We ran r²SCAN on Mn4GaAl (Cmmm, #65) and found that its lattice parameter a is 3.930 Å, its b-axis lattice constant is 8.807 Å, its cell parameter along the c axis is 3.930 Å, its density is 7.726 g/cm³ and its mean NN distance is 2.399 Å.
We ran MACE-MPA-0 (machine-learned potential) on HfAlGa2 (P4/mmm, #123) and found that its V/N is 16.9 A^3/atom.
When Ca2LuPd7P3 (I-4m2, #119) is calculated with GGA-PBEsol, the lowest zone-center optical phonon frequency (negative if imaginary) is 58.86 cm-1.
We ran r²SCAN on Ta4Si3P (R-3m, #166) and found that its density is 10.43 g/cm³, its mean NN distance is 2.518 Å, its lattice parameter a is 3.608 Å, its cell parameter along the c axis is 35.54 Å and its mean distance d_avg of the 6 nearest atoms from the Si site is 2.590 Å.
When alpha-dititanium trioxide (under uniaxial strain of -1.5% in the [1-100] direction) is calculated with PET-OMat-S (machine-learned potential), the V/N is 10.5 A^3/atom. Experimentally, unstrained Ti2O3 (R-3c) has a volume of 10.44 Å³/atom (diffraction).
When InGa3AsPSb2 (I212121, #24) is calculated with MACE-MPA-0 (machine-learned potential), the E_form is -0.22 eV atom⁻¹.
We ran SevenNet-l3i5 (machine-learned potential) on Ba2La2O5 (P21/c, #14) and found that its B0 is 72 GPa.
When CoPtNi2Si4 (Pm, #6) (under uniaxial strain of +1% in the [100] direction) is calculated with PET-OMat-S (machine-learned potential), the V/N is 12.9 A^3/atom.
We ran GGA-PBEsol on Ni3B2 (P4/mbm) (at 6 GPa) and found that its V/N is 8.1 A^3/atom.
We ran PET-OMat-S (machine-learned potential) on TaNbCN (R-3m, #166) (under uniaxial strain of +1.2% in the [0001] direction) and found that its V/N is 11.3 A^3/atom.
When Pb2CdSnSe4 (Cmmm, #65) is calculated with GGA-PBEsol (remark: doubtful: two programs disagree under PBEsol), the 589 nm refractive index is 5.221.
When Ba2SrLu4O9 (R32, #155) (under an applied pressure of 15 GPa) is calculated with HSE, the calculated energy gap is 4.91 eV.